First-principles data

HfPd4In3 (114) in I4/mmm was studied in r2SCAN, where its surface energy equals 1.2 J/m2.
Within r2SCAN, SrCaSn in Pnma is found to have an average volume per atom of 35 Å³ per atom. Experiment gives it a volume of 35.12 Å³/atom (diffraction).
Within r2SCAN+rVV10, Cu2HgSnTeSe3 (100) in Cm is found to have a surface energy of 0.5 J/m2.
ordered V2Ga0.5Al0.5N in P-6m2 was studied in r2SCAN, where its highest magnetic moment on any atom equals 0.74 μ_B, its magnetization equals 0.00 T, its absolute DOS spin polarization at E_F equals 0.00 % and its ferromagnetic stabilization energy relative to the lowest competing magnetic order equals -14 meV per magnetic atom.
Within r2SCAN+rVV10, In4GeBi4 in I4/m is found to have an average volume per atom of 28 Å³ per atom.
Ba3P2O6 in R-3m (NSP calculation) was studied in r2SCAN, where its average volume per atom equals 17 Å³ per atom.
Within BEEF-vdW, on RPBE's structures, the (131) surface of HfTa5C5 in Cm (slab: large) is found to have an E_ads(H) from BEEF-vdW of -0.30 eV.
Within r2SCAN, Fe3Pt7 in P4/mmm is found to have a modulus of rigidity of 93 GPa and an E of 247 GPa.
Within r2SCAN, Zr8O2N in P-3m1 is found to have a ΔH_f of -1.4 eV atom⁻¹.
Bi31MnO32Se16 in P4mm was studied in HSE06, where its theoretical energy band gap equals 1.2 eV.
Within r2SCAN+rVV10, ordered CdSiAs0.5P1.5 (11-1) in C2 is found to have a surface energy of 0.9 J/m2.
NaCu(SO4)F (100) in C2/c was studied in r2SCAN+U, where its surface energy equals 0.2 J/m2.
BaPb(BO3)2 in R-3 was studied in HSE06, where its ΔH_f equals -2.2 eV atom⁻¹.
Within HSE06, GaTeCl in Pnnm is found to have a theoretical min. direct gap of 3.16 eV.
Within r2SCAN, TaNbW2B4 in Pmm2 is found to have a crystal density of 13.18 g/cm³, an energy relative to competing phases of 0 meV atom⁻¹, a crystal binding energy relative to isolated atoms of 7.50 eV atom⁻¹ and a Fermi-level density of states of 0.34 per eV per atom.
Mn5As4 in Cmc21 was studied in r2SCAN, where its magnetization M equals 0.4 μB/atom.
The (201) surface of LaNiGeH in P4/nmm (no spin) was studied in r2SCAN, where its work function Φ equals 3.6 eV.
TlCu3Se2 in C2/m was studied in r2SCAN, where its ΔH_f equals -0.2 eV atom⁻¹.
Within r2SCAN+rVV10, the (001) surface of Ag2HgGeSe3S in Cm (remark: may be polar) is found to have a surface energy of 0.8 J/m2.
Ni21Sn2B6 in Fm-3m was studied in r2SCAN, where its average volume per atom equals 10 Å³ per atom.
Within PBEsol, LaMnSi in P4/nmm is found to have a crystal density of 6.23 g/cm³, an energy relative to competing phases of 45 meV atom⁻¹ and a Fermi-level density of states of 0.76 per eV per atom.
HoTe3 in Cmcm was studied in r2SCAN+D4, where its ΔH_f equals -1.1 eV atom⁻¹.
Within r2SCAN+rVV10, L12 Ag3Au in Pm-3m is found to have a theoretical energy band gap of 0.0 eV.
Within r2SCAN+rVV10, IrAl31Sb8As24 in Cm (no spin) is found to have a ΔH_f of -0.4 eV atom⁻¹.
Within r2SCAN, the (101) surface of Nb36GaSi23 in Pmm2 is found to have a surface energy of 2.4 J/m2.
Within the Hubbard-I limit (on PBEsol, with multiplets scaled to measurement), Sm3ThAs4 in Cmmm is found to have a valence state of the f-block ion (Hubbard-I limit) of 3 and a Hubbard-I charge-transfer energy Δ_CT (filled bands → f shell) of 1.9 eV.
Within the study of a defect (r2SCAN, along one configuration coordinate), substitutional Ti on the vanadium site (Ti(V)) in BaV8O21 in P-1 is found to have a defect luminescence FWHM at room temperature of 0.63 eV and a Huang–Rhys parameter S of the defect center of 13.6.
Sr3Al2O6 (001) in I4/mmm was studied in r2SCAN, where its surface energy equals 0.7 J/m2.
Within the RPA on a reaction (on r2SCAN's orbitals, with some energies from r2SCAN), ScNiGe in Pnma (reaction: uptake_O2) (remark: with the correction of another form of a product) is found to have an exothermicity of O2 uptake (RPA) of 10.56 eV per molecule.
Within r2SCAN+U+rVV10, beta-ZnMoO4 is found to have a ΔH_f of -1.9 eV atom⁻¹. As measured, ZnMoO4 (P-1) has a formation enthalpy of -1.9687 eV/atom.
Within HSE06, B20 RuGe in P2_13 is found to have a theoretical min. direct gap of 0.70 eV. When it is measured, the band gap is 0.15 eV (B20 cubic, ceramic, electrical resistivity).
Within an independent-particle absorption spectrum (r2SCAN, shifted to HSE06's gap), Al7Ge8SbO28 in P1 (gap: HSE06, wavelength: 589, thickness: 500) is found to have a theoretical blueshift of the optical absorption onset from the electronic band gap of 0.23 eV, a refractive index at 589 nm of 1.77 and an optical birefringence at 589 nm of 0.045.